CaSn2Te3 (space group P-3m1) was studied in DFT-r2SCAN, where its magnetic moment per atom equals 0.00 μB/atom.
Within r2SCAN+rVV10, Mg2SnSe4 (space group I4/mmm) is found to have a formation energy of -0.90 eV per atom.
boron nitride (space group R3m) (start: r²SCAN) was studied in G0W0@r2SCAN, where its minimum direct G0W0 band gap (r2SCAN starting point) equals 10.22 eV and its difference between the direct and fundamental band gaps (G0W0 from r2SCAN) equals 2.27 eV. In experiments on BN (hexagonal layered, P63/mmc), the smallest direct gap is 6.36 eV (film, 300 K, photocurrent excitation spectroscopy).
Within DFT-HSE06, CsSeS3 (space group C2) is found to have a calculated bandgap energy of 1.94 eV.
Within r2SCAN+rVV10, an interstitial silver atom (Ag_i) in Cd9Te7Se2 (space group Cmc2_1) (remark: may include the filling of a band) is found to have a binding energy (BE) of one additional Ag atom of -1.71 eV.
Within DFT-HSE06, AgInSeS (space group I212121) is found to have a calculated bandgap energy of 1.23 eV.
Nb3Fe3Al2 (space group C2/c) was studied in DFT-r2SCAN, where its formation energy equals -0.22 eV per atom.
Within DFT-r2SCAN, a (1-10)-oriented surface of Zr3O3N2 (space group P-1) is found to have a surface energy σ of 1.04 J/m2.
Within DFT-r2SCAN, HfRuIn (space group I4mm) is found to have a formation energy of -0.47 eV per atom.
The (011) surface of Cd4ZnBe3S8 (space group Pc) was studied in r2SCAN+rVV10, where its surface energy σ equals 0.61 J/m2.
Within the study of doping limits (r2SCAN+rVV10, against HSE06's band edges), HgInPSe (space group R3m) is found to have a p-type Fermi level limit above E_v of 0.95 eV.
The (3-2-12) surface of Hf6Rh7As3Te4 (space group R3) was studied in DFT-r2SCAN (remark: may be polar), where its surface energy σ equals 1.44 J/m2.
Within DFT (LDA), CoRhGe2 (space group Pmn2_1) is found to have a cell volume per atom of 13.6 Å³ per atom.
Within r2SCAN+rVV10, NaLi2Mg6Ga3Te12 (space group Pmn2_1) is found to have a formation energy of -0.85 eV per atom.
Within DFT-r2SCAN, Cu2SiSe3 (space group Imm2) is found to have a magnetic moment per atom of 0.00 μB/atom.
Within DFT-r2SCAN, MgRhIn2 (space group Cmcm) is found to have a formation energy of -0.40 eV per atom.